formula & space group & system & functional & remark & highest-frequency Γ mode without LO–TO splitting [1/cm] & experiment \\
\hline
NbN & I41md & - & PET-OMAD-S (machine-learned potential) & without LO-TO splitting & 531 & - \\
WAlCrN₃ & R32 & - & SevenNet-l3i5 (machine-learned potential) & without LO-TO splitting & 648 & - \\
tetragonal BaO₂ & I4/mmm & - & GGA-PBE & without LO-TO splitting & 875 & highest zone-centre phonon = 843 cm⁻¹ (powder, Raman) \\
Ta₃VO₁₀ & Amm2 & [001]–[100] shear strain: +1.5% & GGA-PBEsol & without LO-TO splitting & 1015 & - \\
GeSiO4 & Cmmm & +1% uniaxial strain along [100] & GGA-PBE & without LO-TO splitting & 838 & - \\
ordered Si₀.₅Ge₀.₂₅Sn₀.₂₅ & P3m1 & (0001) in-plane biaxial strain of +1.5% & GFN1-xTB (tight binding) & without LO-TO splitting & 370 & - \\
zinc-blende InAs & F-43m & -4.5% biaxial strain in the (001) plane & GGA-PBEsol & without LO-TO splitting & 225 & unstrained InAs (F-43m): highest zone-centre phonon = 214.8 cm⁻¹ \\
Ti₃MoSi₄ & Pmmm & - & PET-OMat-S (machine-learned potential) & without LO-TO splitting & 400 & - \\
Au₄InBi & R3 & - & PET-MAD-S 1.6 (machine-learned potential) & without LO-TO splitting & 164 & - \\
InSb & F4̄3m & constrained to the GaSb lattice & PET-OMat-S (machine-learned potential) & without LO-TO splitting & 210 & unstrained InSb (zincblende, F-43m): highest zone-centre phonon = 179.6 cm⁻¹ (300 K, polarized micro-Raman) \\
MoSiC₂ & P6₃mc & (0001) in-plane biaxial strain of -2% & MACE-MPA-0 (machine-learned potential) & without LO-TO splitting & 694 & - \\
CdAl₃ & P6̄m2 & - & WC & without LO-TO splitting & 309 & - \\
IrPt₂NiSi₄ & Pm & - & PET-OMat-S (machine-learned potential) & without LO-TO splitting & 446 & - \\
LiCaGa & P-6m2 & - & GGA-PBEsol & without LO-TO splitting & 343 & - \\
ordered BaHg₀.₅Zn₀.₅O₂ & P4/mmm & (001) in-plane biaxial strain of -1% & GGA-PBE & without LO-TO splitting & 585 & - \\
cubic SrTiO3 & Pm-3m & - & DFT-LDA & without LO-TO splitting & 559 & highest zone-centre phonon = 546 cm⁻¹ (cubic perovskite, earlier experimental reports) \\
YCl₃ & - & two-dimensional crystal, isotropic in-plane strain of +1.5% & GGA-PBE & without LO-TO splitting & 293 & - \\
PbTiSb₂ & R3m & uniaxially strained by -2.4% along [0001] & GGA-PBE & without LO-TO splitting & 246 & - \\
C15 CaAl₂ & Fd3̄m & external pressure of 2 GPa & PBE+D4 & without LO-TO splitting & 377 & - \\
CaHF & F4̄3m & - & GGA-PBEsol & without LO-TO splitting & 899 & - \\
GePtF₆ & R3̄m & - & SevenNet-0 (machine-learned potential) & without LO-TO splitting & 592 & - \\
Ga₂CS & R3m & - & MS2 & without LO-TO splitting & 633 & - \\
InBP2 & P-4m2 & - & MACE-MPA-0 (machine-learned potential) & without LO-TO splitting & 460 & - \\
LiCuAl₂ & Fm3̄m & - & WC & without LO-TO splitting & 427 & - \\
ZrGeO₄ & Cmmm & - & GGA-PBEsol & without LO-TO splitting & 781 & ZrGeO4 (I41/a): highest zone-centre phonon = 802 cm⁻¹ (powder, Raman spectroscopy) \\
Ba₂BeO₃ & Cmce & - & MACE-MPA-0 (machine-learned potential) & without LO-TO splitting & 718 & - \\
hexagonal VB₂ & - & (0001) in-plane biaxial strain of -1% & r²SCAN & without LO-TO splitting & 976 & - \\
Cd2PtZn & P4/mmm & - & SevenNet-l3i5 (machine-learned potential) & without LO-TO splitting & 190 & - \\
B1 ScN & - & (001) in-plane biaxial strain of -1.5% & DFT-LDA & without LO-TO splitting & 366 & ScN (Fm-3m): highest zone-centre phonon = 340.7 cm⁻¹ (film, spectroscopic ellipsometry) \\
Sc3C2Br & P-3m1 & on the lattice of Sc3C2Cl & SevenNet-0 (machine-learned potential) & without LO-TO splitting & 589 & - \\
γ-CuBr & - & +2% axial strain along [111] at fixed cross-section & GGA-PBEsol & without LO-TO splitting & 140 & unstrained CuBr (F-43m): highest zone-centre phonon = 135 cm⁻¹ (77 K, inelastic neutron scattering) \\
CdZnS2 & P63mc & - & GGA-PBEsol & without LO-TO splitting & 338 & - \\